Simulation summary

Task: estimate the PET-OMat-S (machine-learned potential) result for In (space group No. 139) (P = 2 GPa).
Answer: V/N 26.2 Å^3/atom
As measured, In (I4/mmm) at ambient pressure has a volume of 26.14 Å³/atom (diffraction).

Q: What does PBE+SOC give for rock-salt LiBr?
A: The V/N is 21.3 Å^3/atom.
In experiments on it, the volume is 20.81 Å³/atom (diffraction).

Q: What does DFT (LDA) give for ScAlN2 (space group P3m1) (+2.4% biaxial strain in the (0001) plane)?
A: The V/N is 11.7 Å^3/atom.

Q: What does DFT (PBEsol) give for N4 Nb1 Zr3 (space group No. 65)?
A: The V/N is 11.4 Å^3/atom.

Task: estimate the PET-OMat-S+D3(BJ) (machine-learned potential) result for c-BN ((001) in-plane biaxial strain of -1.5%).
Answer: V/N 5.7 Å^3/atom
Experimentally, unstrained BN (F-43m) has a volume of 5.91 Å³/atom (diffraction).

Task: estimate the PET-OMAD-S (machine-learned potential) result for B6 Mg1 Y2 (space group No. 166).
Answer: V/N 11.2 Å^3/atom

Q: What does PET-OMAD-S (machine-learned potential) give for Ba1 Si2 (space group No. 166)?
A: The V/N is 26.5 Å^3/atom.
Experimentally, Ba1 Si2 (P-3m1) has a volume of 25.20 Å³/atom (diffraction).

Q: What does EAM (force field) give for Nb (space group Im-3m) (+0.75% biaxial strain in the (001) plane)?
A: The V/N is 18.2 Å^3/atom.
Experimentally, unstrained Nb (Im-3m) has a volume of 17.98 Å³/atom (diffraction).

Task: estimate the PET-OMat-S+D3(BJ) (machine-learned potential) result for zinc-blende ZnS.
Answer: V/N 19.5 Å^3/atom
Experiment gives it a volume of 20.51 Å³/atom (diffraction).

Q: What does MS2 give for CuAu-ordered InGaP2?
A: The V/N is 23.1 Å^3/atom.

Task: estimate the DFT (PBEsol) result for Ca1 Cu5 (space group No. 191).
Answer: V/N 14.5 Å^3/atom

Task: estimate the DFT (LDA) result for N3 Ta2 Ti1 (space group No. 187).
Answer: V/N 10.1 Å^3/atom